Calculated properties

Task: estimate the r²SCAN result for w-AlN:Er with Er at 16.7% of cation sites (unstressed, disorder represented by a single Al<sub>40</sub>Er<sub>8</sub>N<sub>48</sub> quasirandom cell) (remark: not checked against measurements).
Answer: cell length a 3.222 Å and lattice constant c 5.077 Å

Q: What does r²SCAN give for cubic PtSbSe (space group P2<sub>1</sub>3)?
A: The cell length a is 6.391 Å.
Experiment gives PtSbSe (P213) a = 6.33 Å.

Task: estimate the LDA result for wurtzite Zn0.67Mg0.33O with Sn on 2.08% of the cation sites and compensating vacancies on 2.08% of the cation sites (stress-free, one quasi-random Zn30Mg16SnO48 cell) (remark: not checked against measurements).
Answer: cell length a 3.230 Å and lattice constant c 5.051 Å

Q: What does LDA give for anatase-type TiO<sub>2</sub> with Ti-site co-doping by 1 Al and 1 Ta per 8 formula units (lowest-energy arrangement identified, zero stress, space group P-42m, ideal anatase cell setting with a ≤ b) (remark: not checked against measurements)?
A: The a-axis length is 3.739 Å, the b is 3.739 Å, the lattice parameter c is 9.511 Å and the volume per formula unit is 33.25 Å³.

Task: estimate the r²SCAN result for hexagonal BaCu (space group P6<sub>3</sub>/mmc) (remark: without dispersion, so weakly bound layers or chains may lie too far apart).
Answer: cell length a 4.456 Å and lattice parameter c 16.694 Å
When BaCu (P63/mmc) is measured, a = 4.499, c = 16.25 Å.

Task: estimate the LDA result for polar orthorhombic (Pca21) Hf0.5Zr0.5O2 with Ge on 6.25% of the cation sites ((001) film at -2% biaxial strain, one quasi-random Hf15Zr15Ge2O64 cell) (remark: not checked against measurements).
Answer: cell length a 5.110 Å, lattice parameter b 4.877 Å and lattice constant c 5.072 Å

Task: estimate the GGA-PBEsol result for w-Al<sub>0.67</sub>Sc<sub>0.33</sub>N:B with B at 16.7% of cation sites ((0001) film, equibiaxial strain -2%, one SQS realization, cell contents Al<sub>24</sub>Sc<sub>16</sub>B<sub>8</sub>N<sub>48</sub>) (remark: not checked against measurements).
Answer: cell length a 3.158 Å and lattice constant c 4.934 Å

Task: estimate the r²SCAN result for polar orthorhombic ZrO<sub>2</sub> (space group 29) with cation-site Bi at 6.25% and compensating O vacancies on 1.56% of the O sublattice (unstressed, disorder represented by a single Zr<sub>30</sub>Bi<sub>2</sub>O<sub>63</sub> quasirandom cell) (remark: not checked against measurements).
Answer: cell length a 5.320 Å, lattice parameter b 5.089 Å and lattice constant c 5.130 Å

Task: estimate the GGA-PBEsol result for wurtzite AlN with La on 33.3% of the cation sites ((0001) film at -1% biaxial strain, one quasi-random Al32La16N48 cell) (remark: not checked against measurements).
Answer: cell length a 3.343 Å and lattice constant c 5.436 Å

Q: What does HSE06 give for polar orthorhombic (Pca21) ZrO2 with Al on 6.25% of the cation sites, Si on 3.12% of the cation sites and compensating vacancies on 1.56% of the O sites (stress-free, one quasi-random Zr29Al2SiO63 cell) (remark: not checked against measurements; the polar phase is strongly distorted)?
A: The cell length a is 5.269 Å, the lattice parameter b is 5.008 Å and the lattice constant c is 5.056 Å.

Task: estimate the LDA result for wurtzite GaN with Mg on 12.5% of the cation sites and compensating vacancies on 4.17% of the N sites (stress-free, one quasi-random Ga42Mg6N46 cell) (remark: not checked against measurements).
Answer: cell length a 3.185 Å and lattice constant c 5.170 Å

Q: What does r2SCAN+rVV10 give for zinc-blende-type AlN alloyed with Ca and Ge at cation fractions of 12.5% and 12.5%, respectively (unstressed, disorder represented by a single Al<sub>36</sub>Ca<sub>6</sub>Ge<sub>6</sub>N<sub>48</sub> quasirandom cell) (remark: not checked against measurements)?
A: The cell length a is 4.476 Å.

Task: estimate the LDA result for Al<sub>0.83</sub>Sc<sub>0.17</sub>N with 4.17% cation-site In doping in the layered-hexagonal (h-BN-type) phase, layers held planar (unstressed, disorder represented by a single Al<sub>38</sub>Sc<sub>8</sub>In<sub>2</sub>N<sub>48</sub> quasirandom cell) (remark: not checked against measurements).
Answer: cell length a 3.359 Å and lattice constant c 4.214 Å

Q: What does HSE06 give for w-Ga<sub>0.75</sub>Sc<sub>0.25</sub>N:Y with Y at 16.7% of cation sites (unstressed, disorder represented by a single Ga<sub>28</sub>Sc<sub>12</sub>Y<sub>8</sub>N<sub>48</sub> quasirandom cell) (remark: not checked against measurements)?
A: The cell length a is 3.395 Å and the lattice constant c is 5.213 Å.

Q: What does RPBE give for B2 PdAl (space group Pm-3m)?
A: The cell length a is 3.098 Å.
Experiment gives PdAl (Pm-3m) a = 3.036 Å (CsCl type, high-temperature form).

Q: What does GGA-PBEsol give for tetragonal Zr<sub>2</sub>Ag (space group I4/mmm)?
A: The cell length a is 3.205 Å and the lattice parameter c is 12.007 Å.
As measured, it has a = 3.246, c = 12.004 Å (MoSi2 type).

Q: What does GGA-PBEsol give for rocksalt MgO with 4 Mg replaced by Be in a supercell of 16 formula units (epitaxial (001) film, in-plane biaxial strain of -1%, single quasirandom supercell with P1 symmetry, a ≤ b in pseudocubic notation) (remark: not checked against measurements)?
A: The a-axis length is 4.121 Å, the b is 4.127 Å, the lattice parameter c is 4.228 Å, the volume per formula unit is 17.96 Å³ and the maximum absolute deviation of the lattice angles α, β, γ from 90° is 1.4 deg.

Q: What does r2SCAN+rVV10 give for bulk rock-salt HfN (at zero stress) (remark: not checked against measurements)?
A: The lattice constant a is 4.513 Å.

Task: estimate the LDA result for w-AlN:Nd with Nd at 33.3% of cation sites (unstressed, disorder represented by a single Al<sub>32</sub>Nd<sub>16</sub>N<sub>48</sub> quasirandom cell) (remark: not checked against measurements).
Answer: cell length a 3.341 Å and lattice constant c 5.276 Å

Task: estimate the GGA-PBEsol result for w-Al<sub>0.75</sub>Sc<sub>0.25</sub>N:In with In at 4.17% of cation sites (unstressed, disorder represented by a single Al<sub>34</sub>Sc<sub>12</sub>In<sub>2</sub>N<sub>48</sub> quasirandom cell) (remark: not checked against measurements).
Answer: cell length a 3.239 Å and lattice constant c 5.038 Å

Task: estimate the LDA result for polar orthorhombic (Pca21) ZrO<sub>2</sub> with Sc on 6.25% of the cation sites and V on 6.25% of the cation sites (unstressed, disorder represented by a single Zr<sub>28</sub>Sc<sub>2</sub>V<sub>2</sub>O<sub>64</sub> quasirandom cell) (remark: not checked against measurements).
Answer: cell length a 5.220 Å, lattice parameter b 4.988 Å and lattice constant c 5.023 Å

Task: estimate the r2SCAN+rVV10 result for rutile TiO2 with 1 Al for Ti and 1 Ta for Ti in 8 formula units (lowest arrangement found, (101) film clamped to the lattice of MoO2, space group P1, the ideal rutile cell's axes) (remark: not checked against measurements; for one orientation of the dopants).
Answer: a-axis length 4.624 Å, b 4.848 Å, lattice parameter c 2.928 Å, volume per formula unit 32.78 Å³ and maximum absolute deviation of the lattice angles α, β, γ from 90° 2.7 deg

Q: What does r2SCAN+rVV10 give for rutile TiO2 with 2 Ba for Ti and 2 O vacancies in 8 formula units (lowest arrangement found, stress-free, space group C2, the ideal rutile cell's axes a ≤ b) (remark: not checked against measurements; the rutile cell is probably only metastable; the rutile cell is partly reconstructed; functionals give different space groups; the structure is a saddle, not a minimum)?
A: The a-axis length is 4.585 Å, the b is 4.951 Å, the lattice parameter c is 3.394 Å, the volume per formula unit is 37.19 Å³ and the maximum absolute deviation of the lattice angles α, β, γ from 90° is 15.2 deg.

Task: estimate the GGA-PBEsol result for w-AlN:Y with Y at 8.33% of cation sites ((0001) film, equibiaxial strain +2%, one SQS realization, cell contents Al<sub>44</sub>Y<sub>4</sub>N<sub>48</sub>) (remark: not checked against measurements).
Answer: cell length a 3.238 Å and lattice constant c 4.945 Å

Task: estimate the r²SCAN result for wurtzite Al<sub>0.75</sub>Sc<sub>0.25</sub>N alloyed with Be at 8.33% of the metal sites and O at 8.33% of the non-metal sites (unstressed, disorder represented by a single Al<sub>32</sub>Sc<sub>12</sub>Be<sub>4</sub>N<sub>44</sub>O<sub>4</sub> quasirandom cell) (remark: not checked against measurements).
Answer: cell length a 3.221 Å and lattice constant c 4.964 Å

Q: What does GGA-PBEsol give for Ge-substituted rutile TiO<sub>2</sub> (1 Ge_Ti per 8-f.u. cell) ((110) film at +2% biaxial strain, space group Cm, the ideal rutile cell's axes a ≤ b) (remark: not checked against measurements; for one orientation of the dopants)?
A: The a-axis length is 4.592 Å, the b is 4.592 Å, the lattice parameter c is 2.995 Å, the volume per formula unit is 31.57 Å³ and the maximum absolute deviation of the lattice angles α, β, γ from 90° is 1.6 deg.

Q: What does GGA-PBEsol give for (Li, Ti) co-doped layered hexagonal AlN with 4.17% Li and 8.33% Ti on the cation sites, layers held flat (unstressed, disorder represented by a single Al<sub>42</sub>Ti<sub>4</sub>Li<sub>2</sub>N<sub>48</sub> quasirandom cell) (remark: not checked against measurements)?
A: The cell length a is 3.324 Å and the lattice constant c is 4.144 Å.

Q: What does HSE06 give for Sc-doped wurtzite Zn<sub>0.67</sub>Mg<sub>0.33</sub>O with Sc on 4.17% of cation sites and charge-compensating vacancies on 2.08% of cation sites (unstressed, disorder represented by a single Zn<sub>29</sub>Mg<sub>16</sub>Sc<sub>2</sub>O<sub>48</sub> quasirandom cell) (remark: not checked against measurements)?
A: The cell length a is 3.282 Å and the lattice constant c is 5.119 Å.

Task: estimate the r2SCAN+rVV10 result for wurtzite AlN alloyed with Be and Ge at 25% and 25% of the cation sites, respectively (unstressed, disorder represented by a single Al<sub>24</sub>Be<sub>12</sub>Ge<sub>12</sub>N<sub>48</sub> quasirandom cell) (remark: not checked against measurements).
Answer: cell length a 3.043 Å and lattice constant c 4.917 Å

Q: What does GGA-PBEsol give for w-Al<sub>0.75</sub>Sc<sub>0.25</sub>N:Y with Y at 8.33% of cation sites ((0001) film, equibiaxial strain -1%, one SQS realization, cell contents Al<sub>32</sub>Sc<sub>12</sub>Y<sub>4</sub>N<sub>48</sub>) (remark: not checked against measurements)?
A: The cell length a is 3.257 Å and the lattice constant c is 5.075 Å.

Task: estimate the HSE06 result for wurtzite AlN alloyed with Ga and Lu at 12.5% and 12.5% of the cation sites, respectively (unstressed, disorder represented by a single Al<sub>36</sub>Ga<sub>6</sub>Lu<sub>6</sub>N<sub>48</sub> quasirandom cell) (remark: not checked against measurements).
Answer: cell length a 3.193 Å and lattice constant c 5.069 Å

Q: What does r²SCAN give for wurtzite AlN with Zn on 8.33% of the cation sites and Si on 8.33% of the cation sites ((0001) film at 0% biaxial strain, one quasi-random Al40Zn4Si4N48 cell) (remark: not checked against measurements)?
A: The cell length a is 3.105 Å and the lattice constant c is 4.995 Å.